Task: estimate the HSE06 + one-dimensional multiphonon theory result for Bi on the In site in c-indium(III) oxide (6-fold O-coordinated In site, mean distance 2.19 Å, total magnetic moment 1 μB for q = +1 and 0 μB for q = 0) (remark: the host also self-traps holes; such values missed their lab check badly, and real capture can be far faster).
Answer: direct multiphonon-emission cross section for valence-band hole capture at 300 K, q = 0 3.9e-20 cm², direct multiphonon-emission cross section for valence-band hole capture at 150 K, q = 0 1.9e-20 cm², direct multiphonon-emission cross section for valence-band hole capture at 450 K, q = 0 1.1e-19 cm², hole capture coefficient Cp at 300 K by direct multiphonon capture, initial charge state 0 2e-13 cm³/s and thermal activation energy of σp near 300 K, hole capture by the defect in charge state 0 0.05 eV

Task: estimate the rev-vdW-DF2 result for an ordered monolayer of the thiol C10H5F17S (R-SH → RS* + H*, R = 1H,1H,2H,2H-perfluorodecyl, H* on a surface anion) on adsorbate-free monoclinic HfO2(001) surface (Γ = 1.9 molecules nm⁻², 1/cell) (remark: this kind of calculation missed its lab check).
Answer: monolayer thickness d between the uppermost atoms of the uncoated substrate and of the molecules, neglecting H 8.2 angstrom

Task: estimate the r2SCAN result for Ba5Ga5Pb (P-6m2).
Answer: unit-cell parameter a 6.053 angstrom and c-axis lattice parameter 10.928 angstrom
When it is measured, a = 6.018, c = 10.915 Å (diffraction).

Task: estimate the PBEsol ΔSCF on r2SCAN geometries result for an O atom (bonded to 2 Zr at 2.08 to 2.28 Å and 2 Hf at 2.16 to 2.21 Å; 2.4 Å from the defect's centre; 4.1 Å into the orthorhombic Hf0.5Zr0.5O2 from the electrode's outer plane that the polarization points away from) at an O vacancy (3.8 Å into the orthorhombic Hf0.5Zr0.5O2 from the electrode's outer plane that the polarization points away from) in a stack of orthorhombic Hf0.5Zr0.5O2 between TiN(111) electrodes with 5.6 more O per nm² (remark: atoms' shifts narrowly missed their lab check; one small model of the interface; the oxide has a head-to-head domain wall; the shift's zero is unsure by a few tenths of an eV).
Answer: core-level O 1s binding-energy shift (relative to the mean line 3 to 5.5 Å from the metal in the orthorhombic Hf0.5Zr0.5O2 without the defect) 0.04 eV, initial-state part of the O 1s shift (relative to the mean line 3 to 5.5 Å from the metal in the orthorhombic Hf0.5Zr0.5O2 without the defect) 0.10 eV and final-state (screening) part of the O 1s shift (relative to the mean line 3 to 5.5 Å from the metal in the orthorhombic Hf0.5Zr0.5O2 without the defect) -0.06 eV

Q: What does r2SCAN give for P-substituted 3C-SiC (F-43m) at a doping level of 3.0×10²¹ atoms/cm³ (6.25% of Si lattice positions) (neutral dopants in a periodic supercell, undoped r2SCAN lattice parameters, without SOC) (remark: not checked against measurements)?
A: The Fermi energy above the conduction band edge for jellium doping of the pure host to the same electron density is 0.963 eV.

Task: estimate the unimolecular rate theory on r2SCAN-D4//PBE0-D3(BJ) result for gaseous Ni(dmap)2 (10 Pa in 100 Pa of N2, dmap: 1-dimethylamino-2-propoxide) (remark: the same calculation in ωB97M-V missed its lab check on main-group rates; faster routes may be missing; the fastest channel needs a change of spin, so may be far slower; a ground state's spin is unsure).
Answer: log10(k_tot/s⁻¹) for one-step unimolecular decomposition at 100 °C -10.4, log10(k_tot/s⁻¹) for one-step unimolecular decomposition at 200 °C -3.3, log10(k_tot/s⁻¹) for one-step unimolecular decomposition at 300 °C 0.2, log10(k_tot/s⁻¹) for one-step unimolecular decomposition at 400 °C 2.5 and temperature at which the total single-step unimolecular decomposition rate constant reaches 0.01 s⁻¹ 230 °C

Q: What does RPBE//rev-vdW-DF2 give for AlH(CH3) on the mixed aluminum/scandium-terminated Al3Sc (111) surface (remark: the same calculation in rev-vdW-DF2 missed its lab check; some starts fell apart, so it may be short-lived)?
A: The formation energy referenced to solid aluminum and CH4 gas is 0.06 eV.

Q: What does PBEsol give for anatase TiO2:F (4 F replacing O, 1 Ti vacancy, 8-formula-unit cell) (lowest-energy configuration found, relaxed to zero stress, space group P2, parent anatase axes with a ≤ b, single domain at 0 K and constant strain) (remark: the same calculation in r2SCAN+rVV10 missed its lab check)?
A: The min. principal dielectric constant (static) is 21.0, the second-largest eigenvalue of the total (electronic + ionic) dielectric tensor is 51.9 and the maximum principal static relative permittivity is 66.8.

Task: estimate the RPBE at r2SCAN's lattice result for C on the O site paired with C on the Al site in alpha-aluminum oxide (R-3c) (charge +3, C1 symmetry, local vibrational mode: the 2nd highest of 4, mainly a stretch of O-C) (remark: its lab check passed, but had no case like this; the structure may be metastable in r2SCAN).
Answer: harmonic vibrational wavenumber 1091 cm⁻¹

Q: What does rev-vdW-DF2//r2SCAN+rVV10 give for CF3C2H4SH adsorbed on pristine (100) surface of TiN (1.16 nm² supercell) (remark: not checked against measurements)?
A: The E_ads of the molecule (negative = bound) is -0.82 eV.

Task: estimate the r2SCAN ΔSCF on r2SCAN+rVV10 geometries result for an F atom (in F4S; bonded to S; F-S 1.62 Å) of reacted SF6 (split into F4S (on Co) and 2 × F (on Co)) on bare (0001)-oriented cobalt surface (coverage 1.19 × 10¹⁴ cm⁻²) (remark: not checked against measurements; other products may be lower).
Answer: F 1s XPS chemical shift referenced to F bonded to S in the free SF6 molecule after addition of the adsorbate-free surface's work function -3.35 eV, F 1s XPS shift due to initial-state effects, relative to S-bound F in SF6 vapor, after adding the work function of the surface without adsorbate -0.28 eV and F 1s final-state shift (screening part only) vs. S-bonded F in SF6(g), after adding the adsorbate-free surface work function -3.07 eV

Q: What does r2SCAN give for antisite Al on the N sublattice in aluminum nitride (AlN) (charge +2, atom: N with 5 Al at 1.92 to 2.08 Å, 2.1 Å from the defect) (remark: leaves out electrons in basins with no nucleus)?
A: The N Bader charge q (ground state) is -2.48 e and the Δq_Bader(N) relative to the pristine bulk is -0.08 e.

Q: What does HSE06 on r2SCAN geometries give for a Zn atom (bonded to 3 O and 1 H; to 4 O without the defect; 1.67 Å from the defect) at interstitial H (charge -1; as H on metal; nearest metals Zn at 1.7 Å, Zn at 1.7 Å, Ga at 2.8 Å, Ga at 3.0 Å and Ga at 3.4 Å) in amorphous multicomponent oxide with In, Ga and Zn cations in a mole ratio of 1:3:2 (remark: such values missed their lab check; a learned potential made the glass; usually not the lowest form at this charge)?
A: The ⁶⁷Zn C_Q is -22.3 MHz.

Task: estimate the HSE06 result for Zn on the Mg site in magnesia (MgO) (lowest-energy configuration for each charge state) (remark: not checked against measurements).
Answer: relaxation volume at charge +1, Fermi level at the top of the valence band 1.2 Å^3 and relaxation volume in charge state +1 with the Fermi level at the conduction band minimum 11.5 Å^3

Q: What does r2SCAN-D4//ωB97X-D3(BJ) give for the gas-phase ion-pair formation e⁻ + NiCp2 → NiCp⁺ + Cp⁻ + e⁻ (remark: not checked against measurements)?
A: The 0 K thermochemical threshold energy is 8.72 eV.

Task: estimate the harmonic transition-state theory on r2SCAN+rVV10//rev-vdW-DF2 result for Br–H bond scission of HBr* to Br* + H* over the Si termination of NbSi2(10-12) (remark: the same calculation in rev-vdW-DF2 missed its lab check on barriers; the saddle is mainly another motion than the bond's breaking).
Answer: log₁₀ of the forward rate constant kf (s⁻¹) at 200 °C 11.7, log₁₀ of the forward rate constant kf (s⁻¹) at 300 °C 11.8, log₁₀ of the forward rate constant kf (s⁻¹) at 400 °C 11.9, log10 of the reverse rate constant in s⁻¹ at 300 °C, per site at unit coverages -3.9 and log10 of the reactive sticking probability at 300 °C -0.5